First-principles data

H4CoO2Cl2 in C2/m, point defect Te_Cl, 25% Te-doped / DFT-r2SCAN (remark: doubtful) / calculated widest gap near the Fermi level 0.908 eV
Na2CdSiO4 in C222_1, point defect Ge_Si, on 1 of 4 sublattice sites / HSE06@PBE / calculated widest gap near the Fermi level 3.982 eV / calculated gap between filled and empty levels 3.982 eV
WSeTe in P3m1, neutral point defect Va_Se (site 4 of 4), 36-atom simulation cell / HSE06@PBE / calculated widest gap near the Fermi level 0.855 eV / calculated gap between filled and empty levels 0.855 eV
ordered Mg0.5Cd0.5Cl2, freestanding sheet / HSE03 / calculated widest gap near the Fermi level 5.651 eV / calculated gap between filled and empty levels 5.651 eV
ordered Al0.25In0.25Ga0.5P0.75As0.25 in Pm, neutral point defect Va_As, 32-atom simulation cell / DFT-HSE06 (remark: doubtful) / calculated widest gap near the Fermi level 0.652 eV / net spin moment of the cell 0.000 μB / largest spin moment on one atom 0.000 μB
MoSe2 in P6_3/mmc, point defect P_Se, 6.25% P doping, -3% biaxial strain in the (0001) plane / LDA (VWN) / calculated widest gap near the Fermi level 0.358 eV / calculated gap between filled and empty levels 0.000 eV [observed: undoped MoSe2 (2H, P63/mmc): band gap 1.1 eV (indirect, bulk)]
rock-salt NaBr in Fm-3m / DFT-r2SCAN / calculated widest gap near the Fermi level 5.030 eV / calculated gap between filled and empty levels 5.030 eV [observed: optical gap 6.7 eV (lowest absorption peak)]
ordered Si0.5Ge0.5 in Cm / DFT-r2SCAN / calculated widest gap near the Fermi level 0.788 eV / calculated gap between filled and empty levels 0.788 eV [observed: Si0.5Ge0.5 (alloy, amorphous): optical gap 1.45 eV (film, hydrogenated a-Si,Ge:H, about 50 at.% Ge, glow discharge, Tauc plot)]
ordered Sn0.25Si0.75O2 in C2 / DFT-PBE / calculated widest gap near the Fermi level 3.608 eV / calculated gap between filled and empty levels 3.608 eV
hexagonal Na3Sb in P6_3/mmc, point defect Cd_Na (9-fold site), on 1 of 18 sublattice sites / r2SCAN+D3(BJ) / calculated widest gap near the Fermi level 0.843 eV / calculated gap between filled and empty levels 0.000 eV [observed: undoped Na3Sb (α, P63/mmc): band gap 1.1 eV]
ordered Ge0.125Si0.875 in R3m / DFT-PBEsol / calculated widest gap near the Fermi level 0.385 eV / calculated gap between filled and empty levels 0.385 eV
ordered Al0.5In1.5O3 in R3, neutral point defect H_i, 40-atom simulation cell / DFT-PBE / calculated widest gap near the Fermi level 1.537 eV / calculated gap between filled and empty levels 0.000 eV